{"compound": "hexagonal Bi3Ga3Sc10", "space_group": "#189", "system": "neutral oxygen at an interstitial site, 32 atoms/cell", "method": "r2SCAN", "average DOS within approximately ±0.4 eV of the Fermi level [states/eV per atom]": 0.653}
{"compound": "trigonal BFe6Si2", "space_group": "#157", "system": "neutral boron-on-silicon antisite defect, 27 atoms/cell", "method": "r2SCAN", "mean radial displacement of the defect's first coordination shell (positive outward) [Å]": -0.123, "displacement d_max of the most displaced host atom [Å]": 0.173}
{"compound": "Au4Ga2In", "system": "film, in (10-11) orientation,, with a thickness of about 11 Å, orientation given in the ordered crystal's own axes", "method": "HSE06", "work function [eV]": 4.4}
{"compound": "wolframite-type scandium niobate", "system": "zinc at the scandium position, 1 in every 8 substituted", "method": "r²SCAN+D3(BJ)-ATM", "calculated widest band gap in the vicinity of the Fermi level [eV]": 3.939, "calculated energy gap between occupied and unoccupied states [eV]": 0.000, "observed": "undoped ScNbO4 (monoclinic wolframite-type, P2/c): band gap 4.8 eV (powder, UV-vis diffuse reflectance)"}
{"compound": "Mn4Co4Si3Ge", "space_group": "Pm", "method": "PBEsol", "net magnetic moment μ [μ_B/atom]": 1.1}
{"compound": "SrV3O8", "space_group": "C2/m", "system": "(110) surface, 4.7 Å film", "method": "r2SCAN", "maximum spin magnetic moment on a single atom [μ_B]": 0.822}
{"compound": "Heusler AlV3", "system": "(110) face, 6.4-Å-thick slab", "method": "r2SCAN", "nearest-neighbor distance averaged over all atoms [Å]": 2.540, "separation of the film's two opposite outermost atomic planes [Å]": 4.362, "minimum distance between any two atoms [Å]": 2.489}
{"compound": "orthorhombic AlZnZr2", "space_group": "#38", "system": "(010) face, 6.7-Å-thick slab", "method": "BEEF-vdW", "calculated band gap [eV]": 0.0}
{"compound": "cubic IrMgNiSc", "space_group": "#216", "method": "PET-OMat-S (machine-learned potential)", "compression modulus [GPa]": 126}
{"compound": "RbLiCl2", "space_group": "Cmcm", "system": "Se substituting for Cl (4-fold site), 1 in 24", "method": "TM", "calculated widest band gap in the vicinity of the Fermi level [eV]": 3.293, "calculated energy gap between occupied and unoccupied states [eV]": 0.537}
{"compound": "triclinic Ba5Ca4Sr4", "space_group": "#2", "method": "r2SCAN", "length of lattice vector a [Å]": 4.955, "b lattice parameter [Å]": 12.31, "c lattice constant [Å]": 12.31}
{"compound": "orthorhombic Ca3CrN3", "space_group": "#63", "method": "PBEsol", "net magnetic moment μ [μ_B/atom]": 0.1}
{"compound": "Ca2AgGaN", "space_group": "P21/m", "method": "BEEF-vdW", "remark": "doubtful: it includes the strain energy of another functional's geometry", "enthalpy of formation [eV/atom]": -0.5}
{"compound": "triclinic Ge6S3SeTe2", "space_group": "#1", "system": "bismuth at the tellurium position (site 1 of 2), 1 in every 4 substituted", "method": "OFR2", "remark": "doubtful: it includes the strain energy of another functional's geometry", "energy of substitution [eV]": 0.9}
{"compound": "orthorhombic AgCu", "space_group": "#65", "system": "(001) face, 9.6-Å-thick slab", "method": "r2SCAN", "remark": "doubtful: the k-mesh, or the interpolation on it, may be too coarse", "average DOS within approximately ±0.2 eV of the Fermi level [states/eV per atom]": 0.361}
{"compound": "tetragonal Ga2MgY2", "space_group": "#127", "system": "(100) face, 11.0-Å-thick slab", "method": "LDA", "remark": "doubtful: it includes the strain energy of another functional's geometry", "surface energy per unit area [J m-2]": 1.5}
{"compound": "tetragonal As2MgPd7Te2", "space_group": "#139", "method": "HSEsol", "average DOS within approximately ±0.4 eV of the Fermi level [states/eV per atom]": 0.323}
{"compound": "monoclinic In3PSi3Te8", "space_group": "#12", "system": "long dopant–dopant distance", "method": "r²SCAN+D3(BJ)-ATM", "calculated widest band gap in the vicinity of the Fermi level [eV]": 0.632, "calculated energy gap between occupied and unoccupied states [eV]": 0.000}
{"compound": "trigonal Al3N6Sc2Y", "space_group": "#164", "system": "phosphorus at the nitrogen position (next to 6 Al), 1 in every 24 substituted", "method": "PBEsol", "energy of substitution [eV]": 3.6}
{"compound": "trigonal Al4As3Ga2N3", "space_group": "#156", "system": "silicon at the aluminum position (next to 4 As), 1 in every 12 substituted", "method": "r²SCAN+SOC", "energy of substitution [eV]": 1.1}
{"compound": "monoclinic CaNbO6Sr2", "space_group": "#14", "method": "HSE06", "average DOS within approximately ±0.4 eV of the Fermi level [states/eV per atom]": 0.604}
{"compound": "orthorhombic Al6CuNi3Pt2", "space_group": "#38", "system": "neutral nickel-on-aluminum antisite defect (next to 6 Al, 2 Cu, 2 Ni and 4 Pt), 24 atoms/cell", "method": "HSE06", "average DOS within approximately ±0.4 eV of the Fermi level [states/eV per atom]": 0.294}
{"compound": "monoclinic Cu5Ni", "space_group": "#12", "system": "(100) face, 11.3-Å-thick slab", "method": "r2SCAN", "work function [eV]": 4.5}
{"compound": "Zr2Pt9Sn", "space_group": "P4/mmm", "method": "BEEF-vdW", "average DOS within approximately ±0.4 eV of the Fermi level [states/eV per atom]": 0.256}